{"compound": "hexagonal MoAl₅", "space_group": "P6₃22, no. 182", "system": "cadmium-for-molybdenum substitution (Cd_Mo), 1 in 6", "method": "r²SCAN+D3(BJ)", "density of states within about 0.4 eV of the Fermi energy [states/eV per atom]": 0.276}
{"compound": "SrBiO2Cl", "space_group": "P21/m", "system": "(010) surface, 6.3 Å film", "method": "LDA", "E_vac − E_CBM [eV]": 2.28}
{"compound": "AgCu5Zn4", "space_group": "P4/mmm", "system": "(101) surface, 5.7 Å film", "method": "LDA", "remark": "doubtful: the k-mesh, or the interpolation on it, may be too coarse", "density of states within about 0.2 eV of the Fermi energy [states/eV per atom]": 0.348}
{"compound": "tetragonal Hf₂TiGa₂ (100) surface", "space_group": "P4/mbm, no. 127", "system": "3.5 Å film", "method": "PET-OMat-S (machine-learned potential)", "E_surf [J/m²]": 2.00}
{"compound": "MgPtPd4", "space_group": "Cmmm", "system": "(010) surface, 17.4 Å film", "method": "HSE06", "work function [eV]": 4.87}
{"compound": "TiAu2Sn", "space_group": "P4/mmm", "system": "neutral Ti vacancy, 32-atom cell, from the pure elements", "method": "AM05", "remark": "doubtful: it includes the strain energy of another functional's geometry", "defect formation energy [eV]": 1.57}
{"compound": "cubic W₆IrCo", "space_group": "Pm-3, no. 200", "system": "neutral cobalt vacancy (V_Co), 32-atom cell, from the pure elements", "method": "r²SCAN+rVV10", "defect formation energy [eV]": 3.16}
{"compound": "tetragonal TaIr₂Cu", "space_group": "I4/mmm, no. 139", "system": "neutral copper vacancy (V_Cu), 32-atom cell", "method": "r²SCAN", "density of states within about 0.4 eV of the Fermi energy [states/eV per atom]": 0.556}
{"compound": "cubic Laves phase TaCo₂", "method": "HSE06", "density of states within about 0.4 eV of the Fermi energy [states/eV per atom]": 0.590, "spin polarization near the Fermi level [%]": -21.85, "highest spin moment of any atom [Bohr magnetons]": 2.254}
{"compound": "Mg4IrCu2", "system": "(0001) film, about 14 Å thick (on the ordered crystal's own axes), with Cd for the outermost Mg", "method": "optB88-vdW", "density of states within about 0.2 eV of the Fermi energy [states/eV per atom]": 0.523}
{"compound": "Ca2Pd3", "system": "(110) film, about 9 Å thick", "method": "r²SCAN", "density of states within about 0.2 eV of the Fermi energy [states/eV per atom]": 0.410}
{"compound": "monoclinic Ir₃PtNi₄Si₈", "space_group": "Pm, no. 6", "system": "neutral nickel vacancy (V_Ni) (site 4 of 4), 32-atom cell, from the pure elements", "method": "mBEEF", "remark": "doubtful: it includes the strain energy of another functional's geometry", "defect formation energy [eV]": 2.24}
{"compound": "3R-CuGaO₂", "system": "molybdenum-for-copper substitution (Mo_Cu), 14.3% Mo", "method": "OFR2", "theoretical max. energy gap near E_F [eV]": 0.313, "theoretical energy gap between occupied and unoccupied states [eV]": 0.000, "experimental value": "undoped CuGaO2 (R-3m): band gap 2.55 eV (powder, optical absorption)"}
{"compound": "orthorhombic Ca₂VO₄ (010) surface", "space_group": "Pbam, no. 55", "system": "4.6 Å film", "method": "HSE06", "ionization energy [eV]": 4.25}
{"compound": "tetragonal ordered Ta₀.₂Nb₀.₈ (001) surface", "space_group": "I4/m, no. 87", "system": "6.5 Å film", "method": "PET-MAD-S 1.6 (machine-learned potential)", "E_surf [J/m²]": 2.69}
{"compound": "tetragonal ordered In₀.₂Ga₀.₄Al₀.₄N", "space_group": "I4mm, no. 107", "system": "neutral indium vacancy (V_In), 50-atom cell, from the pure elements", "method": "LDA", "remark": "doubtful: it includes the strain energy of another functional's geometry", "defect formation energy [eV]": 3.49}
{"compound": "trigonal Sn₂Ag₃AuIn₂Bi₂", "space_group": "P3m1, no. 156", "method": "r²SCAN", "remark": "doubtful: the cell and its end members may not have kept one structure", "excess enthalpy over a mechanical mixture of P3m1 SnAu₂InBi and P3m1 SnAg₂InBi [meV atom⁻¹]": 76.14}
{"compound": "YSc3Zn8", "space_group": "P3m1", "system": "neutral Y-on-Zn antisite (site 4 of 4), 36-atom cell, from the pure elements", "method": "r²SCAN", "defect formation energy [eV]": 1.66}
{"compound": "monoclinic TaMoReS₆", "space_group": "Cm, no. 8", "method": "HSE06+D3", "volume [Å³/atom]": 18.1}
{"compound": "V2FePt3", "space_group": "Cmmm", "system": "(010) surface, 17.0 Å film", "method": "PET-OMat-S (machine-learned potential)", "remark": "not the ground state", "E_surf [J/m²]": 2.37}
{"compound": "RuCoCu", "system": "(10-10) film, about 9 Å thick, with Pt for the outermost Cu", "method": "r²SCAN", "magnetic moment [μB/atom]": 0.83}
{"compound": "Mg₃PdZn", "system": "thin (110)-oriented layer, about 9 Å thick (on the ordered crystal's own axes)", "method": "HSE06", "theoretical band gap E_g [eV]": 0.00}
{"compound": "Ti6GeSi2", "space_group": "P-62m", "system": "(10-10) surface, 11.9 Å film", "method": "SG4", "remark": "doubtful: it includes the strain energy of another functional's geometry", "E_surf [J/m²]": 2.62}
{"compound": "orthorhombic HfNbZr₂Ti₄As₄", "space_group": "Amm2, no. 38", "method": "OFR2", "volume [Å³/atom]": 17.0}
{"compound": "Ge4Si5C3", "space_group": "P3m1", "system": "Bi substituting for Ge (site 1 of 4), 1 in 12", "method": "r²SCAN", "lattice parameter along the a axis [Å]": 3.567, "lattice parameter c [Å]": 17.94, "average of the 3 shortest interatomic distances from the doping site [Å]": 2.606, "ΔV_atom/V_atom [%]": 3.520}
{"compound": "orthorhombic Mg₂YAu (001) surface", "space_group": "Cmcm, no. 63", "system": "12.0 Å film", "method": "PET-OMAD-S (machine-learned potential)", "E_surf [J/m²]": 1.00}
{"compound": "trigonal Ba₂NH", "space_group": "P-3m1, no. 164", "method": "PET-OMAD-S (machine-learned potential)", "bulk modulus [GPa]": 29}
{"compound": "hexagonal ordered Rb₂K₀.₅Na₀.₅Sb", "space_group": "P-6m2, no. 187", "system": "tin-for-antimony substitution (Sn_Sb) (next to 3 K and 8 Rb), 1 in 8", "method": "r²SCAN", "substitutional energy [eV]": 1.88}
{"compound": "monoclinic YLu₃W₄N₁₂", "space_group": "C2, no. 5", "method": "SevenNet-l3i5 (machine-learned potential)", "v_t (polycrystal) [km s⁻¹]": 2.168, "Debye temperature from elastic constants [K]": 290.7}
{"compound": "monoclinic ordered InSbSe₀.₅S₀.₅", "space_group": "Pm, no. 6", "method": "rev-vdW-DF2", "harmonic average of the effective mass of holes over crystal directions [m₀]": 0.563, "excess enthalpy over a mechanical mixture of Pm InSbSe and Pm InSbS [meV atom⁻¹]": -3.190}
{"compound": "orthorhombic CsRbAuP", "space_group": "Ama2, no. 40", "system": "neutral interstitial helium atom (Heᵢ), 32-atom cell", "method": "r²SCAN", "maximum host-atom displacement [Å]": 0.235}
{"compound": "tetragonal Pd₅Ag₄", "space_group": "I4/mmm, no. 139", "method": "PET-MAD-S 1.6 (machine-learned potential)", "bulk modulus [GPa]": 125}